Simulation summary

At the r²SCAN level, KInZrS4 (P21/m) shows a magnetic moment of 0.00 μB per atom. At the r²SCAN level, AlCa₂O₆Os (P2₁/c) shows a magnetic moment of 0.00 μB per atom. According to r²SCAN+U, Li₄Mn₅O₉ (C2/m) (remark: the magnetic order is undecided) has a magnetic moment of 1.17 μB per atom. At the r²SCAN level, CaF₆Li₂Mg (R3̄) shows a magnetic moment of 0.00 μB per atom. At the GGA-PBE level, P₂Re₂Ta (P6₃/mmc) shows a magnetic moment of 0.00 μB per atom. At the r²SCAN+U level, Ba₂LaNiO₅ (Ima2) shows a magnetic moment of 0.00 μB per atom. At the r²SCAN level, RaSrTh2O6 (R3) shows a magnetic moment of 0.00 μB per atom. At the HSEsol level, Cs2Zn3SnP4 (Cm) shows a magnetic moment of 0.00 μB per atom. According to r²SCAN, AuMnZn (I4mm) has a magnetic moment of 1.46 μB per atom. At the r²SCAN level, Co₃Pt₂Y (P6/mmm) shows a magnetic moment of 0.91 μB per atom. According to r²SCAN, CeCo2AsN (Cmcm) has a magnetic moment of 0.00 μB per atom. According to r²SCAN+U, NiO₆Rb₃ (C2) has a magnetic moment of 0.30 μB per atom. According to r²SCAN, CoSiW (Pnma) has a magnetic moment of 0.00 μB per atom. At the r²SCAN level, N₄Se₄Zr₅ (P2/m) shows a magnetic moment of 0.00 μB per atom. At the r²SCAN+rVV10 level, half-Heusler PdSnTi shows a magnetic moment of 0.00 μB per atom. According to r²SCAN, B₁₆Be₇Zr₆ (R3̄m) has a magnetic moment of 0.00 μB per atom. According to GGA-PBE, B₄Ir₅La (P2/m) has a magnetic moment of 0.00 μB per atom. According to r²SCAN+rVV10, RbNa2AuSi4 (Pmmn) has a magnetic moment of 0.00 μB per atom. According to r²SCAN, IrLaSi₂ (Cmcm) has a magnetic moment of 0.00 μB per atom. At the r²SCAN+rVV10 level, CuCr2Te3Br (Ima2) shows a magnetic moment of 0.86 μB per atom. At the r²SCAN+U level, NaNi2O4 (P2/m) (remark: the magnetic order is undecided) shows a magnetic moment of 0.00 μB per atom. At the r²SCAN+rVV10 level, BaIN₂V (C222₁) shows a magnetic moment of 0.00 μB per atom. At the r²SCAN level, Cs₂GdO₄Tl (R3̄m) shows a magnetic moment of 0.00 μB per atom. At the r²SCAN level, CrNaS (P4/nmm) shows a magnetic moment of 0.00 μB per atom. According to GGA-PBE, EuMgSi (Pnma) has a magnetic moment of 2.33 μB per atom. When it is measured, the saturation moment per atom is 2.3 μB (powder, 3 K, vibrating sample magnetometry). According to r²SCAN+rVV10, ordered CsBa₀.₅Sr₀.₅Bi (Pmn2₁) has a magnetic moment of 0.00 μB per atom. At the vdW-DF3-opt2 level, Cu₂O₄P (I4̄2m) (remark: the magnetic order is undecided) shows a magnetic moment of 0.14 μB per atom. At the r²SCAN level, AlBaF₆Li (P3̄1c) shows a magnetic moment of 0.00 μB per atom. According to GGA-PBE, Al₂Fe₁₅Lu₂ (R3̄m) has a magnetic moment of 1.43 μB per atom. According to r²SCAN, Al₂Ni₃Y (P6/mmm) has a magnetic moment of 0.00 μB per atom. At the r²SCAN level, YHf3N4 (P-3m1) shows a magnetic moment of 0.00 μB per atom. According to r²SCAN+rVV10, GeOS₂Sr (P2₁2₁2₁) has a magnetic moment of 0.00 μB per atom.